Calculated properties

Formula & Symmetry & System & measured & Theory & Result \\
\hline
HfGeO$_4$ (hafnium germanate) & #141 & (110) facet, slab thickness = 11.8 Å & - & HSE12s & theoretical smallest direct gap 5.714 eV \\
Zn$_3$Sr$_2$As$_2$O$_2$ & #139 & (100) facet, slab thickness = 6.1 Å & - & HSE06 & theoretical smallest direct gap 0.997 eV \\
chalcopyrite lithium aluminum telluride & - & (110) facet, slab thickness = 20.2 Å & - & HISS & theoretical smallest direct gap 3.293 eV \\
LuSbI6 & C2 & sheet, 3 layers & - & SCAN+rVV10 & theoretical smallest direct gap 2.782 eV \\
Li$_4$SeO$_5$ & #15 & (001) facet, slab thickness = 11.6 Å & - & LDA & theoretical smallest direct gap 2.974 eV \\
ZnCaBaP$_2$ & #36 & - & - & r2SCAN+rVV10 & theoretical smallest direct gap 0.969 eV \\
Ga$_6$Te$_5$Se & #8 & 2D form, 2 layers thick & - & HSE06+D3 & theoretical smallest direct gap 1.976 eV \\
ZnLaPO & #129 & (100) facet, slab thickness = 8.0 Å & bulk ZnLaPO (P4/nmm): band gap 1.5 eV (approximate) & r²SCAN & theoretical smallest direct gap 1.626 eV \\
ordered Hg$_{0.4}$Zn$_{0.6}$Se & #44 & (100) facet, slab thickness = 6.2 Å & - & LDA & theoretical smallest direct gap 1.194 eV \\
Cd$_2$MgO$_3$ & #9 & (010) facet, slab thickness = 10.4 Å & - & GW (G0W0@r2SCAN) & theoretical smallest direct gap 2.799 eV \\
SbSe2 & C2/m & sheet, 1 layer & - & HSE12s & theoretical smallest direct gap 2.307 eV \\
CsC$_2$N$_5$ & #15 & (001) facet, slab thickness = 9.0 Å & - & r2SCAN+SOC & theoretical smallest direct gap 4.839 eV \\
Bi$_2$RbBr$_7$ & #2 & (100) facet, slab thickness = 14.7 Å & - & HSE06 & theoretical smallest direct gap 3.251 eV \\
ZnPdF$_6$ & #148 & - & - & HSE06 & theoretical smallest direct gap 3.930 eV \\
orthorhombic Cu$_2$BaSe$_2$ & - & - & band gap 1.63 eV (diffuse reflectance) & HSE06 & theoretical smallest direct gap 1.653 eV \\
MgBiS2Br & C2/m & (100) surface, 12.6 Å film & - & HSE06 & theoretical smallest direct gap 2.141 eV \\
GaZnAsS & #160 & (11-20) facet, slab thickness = 5.9 Å & - & HSE06 & theoretical smallest direct gap 1.976 eV \\
ScYN$_2$ & #141 & (110) facet, slab thickness = 13.3 Å & - & HSEsol & theoretical smallest direct gap 1.623 eV \\
Sn$_5$PbTe$_6$ & #12 & - & - & HSE06 & theoretical smallest direct gap 0.412 eV \\
AlGa$_3$N$_2$P$_2$ & #160 & (11-20) facet, slab thickness = 5.3 Å & - & LDA & theoretical smallest direct gap 0.713 eV \\
brookite (titanium dioxide) & - & - & band gap 3.0 eV (brookite) & PBEsol & theoretical smallest direct gap 2.341 eV \\
Al$_4$CdAs$_4$Se & #160 & (11-20) facet, slab thickness = 6.1 Å & - & N12-SX & theoretical smallest direct gap 1.002 eV \\
CaFAt & #129 & - & - & HSEsol & theoretical smallest direct gap 4.029 eV \\
Mg5Se4Te & I-4m2 & (100) surface, 6.4 Å film & - & HSE06 & theoretical smallest direct gap 2.886 eV \\
Al$_2$InSb$_3$ & #9 & (010) facet, slab thickness = 6.7 Å & - & r²SCAN & theoretical smallest direct gap 0.626 eV \\
AlZnPS & #160 & - & - & HSE06 & theoretical smallest direct gap 3.078 eV; hole mass (harmonic mean over directions) 0.371 m_e \\
Pb$_3$MgS$_2$Se$_2$ & #160 & (11-20) facet, slab thickness = 8.2 Å & - & HSE06 & theoretical smallest direct gap 2.175 eV \\
CaNaClBr$_2$ & #63 & (100) facet, slab thickness = 4.1 Å & - & r²SCAN & theoretical smallest direct gap 4.711 eV \\
YFBr$_2$ & #194 & 2D form, 1-layer slab & - & r2SCAN+D3(BJ) & theoretical smallest direct gap 4.469 eV \\
In$_2$ScYN$_4$ & #119 & (100) facet, slab thickness = 4.7 Å & - & r²SCAN & theoretical smallest direct gap 1.299 eV \\
ordered NaCl$_{0.8}$Br$_{0.2}$ & #12 & (110) facet, slab thickness = 15.1 Å & - & HISS & theoretical smallest direct gap 6.192 eV \\
ordered PbS$_{0.6}$Se$_{0.4}$ & #139 & (110) facet, slab thickness = 6.0 Å & - & PBEsol & theoretical smallest direct gap 1.306 eV \\